First-principles data

The (311) face of Sc6In2O in Fm-3m was studied in r²SCAN, where its work function equals 3.47 eV.
GeBr2 in Cmcm was studied in r2SCAN+rVV10, where its volume equals 35.1 Å³ per atom. When GeBr2 (P21/c) is measured, the volume is 30.49 Å³/atom (diffraction).
Within r2SCAN+rVV10, against HSE06's band edges, a missing In atom in In3AlGeSiAs4 in Cm is found to have a defect's deepest level, from the nearer band edge of 0.44 eV.
YZr2TaO8 in P2/c was studied in r²SCAN, where its bulk modulus equals 175 GPa.
Within GGA-PBEsol, Cu3AgP8 in P21/c is found to have a bulk modulus of 97 GPa.
FeVO3 in R32 was studied in r2SCAN+U, where its calculated Kane energy of the transition across the least direct gap equals 0.05 eV, its calculated height of the onset of absorption above the band gap equals 0.22 eV, its birefringence at 589 nm equals 0.277 and its refractive index at 589 nm equals 2.12.
Within r²SCAN, LiCuSb in P3m1 (non-spin-polarized) is found to have an energy of formation of -0.34 eV per atom.
Within r²SCAN, Zr6NbN8 in P4_332 is found to have a net moment of 0.00 μB per atom.
CdGe2Te2I2 in P-3m1 was studied in a learned potential, harmonic, on a structure that the potential relaxed and DFT didn't, where its lowest optical phonon at Γ (negative if imaginary) by a learned potential equals 17 cm⁻¹, its highest phonon at Γ without the LO shift by a learned potential equals 210 cm⁻¹, its lowest phonon among the waves that double the cell (negative if imaginary) by a learned potential equals 12 cm⁻¹, its most imaginary phonon (negative, or 0 if there is none) by a learned potential equals 0 cm⁻¹, its top of the phonon spectrum by a learned potential equals 212 cm⁻¹ and its mean phonon frequency by a learned potential equals 102 cm⁻¹.
monoclinic HfO2 in P2_1/c was studied in r²SCAN, where its net moment equals 0.00 μB per atom.
Cd2Ge2As3P in C2 was studied in Boltzmann equation in r2SCAN+rVV10, where its share of the lattice thermal conductivity that is tunnelling between modes at 300 K by the Boltzmann equation in r2SCAN equals 0.87 %, its ratio of the best direction's lattice thermal conductivity to the worst's at 300 K by the Boltzmann equation in r2SCAN equals 1.07, its lattice thermal conductivity in its worst direction at 300 K by the Boltzmann equation in r2SCAN equals 6.85 W/(m K), its mean width of the phonons, as a share of their frequency, at 300 K by the Boltzmann equation in r2SCAN equals 1.20 % and its mean lattice thermal conductivity at 300 K by the Boltzmann equation in r2SCAN equals 7.16 W/(m K).
Within r²SCAN, La2BeGeO6 in C2 is found to have a net moment of 0.00 μB per atom.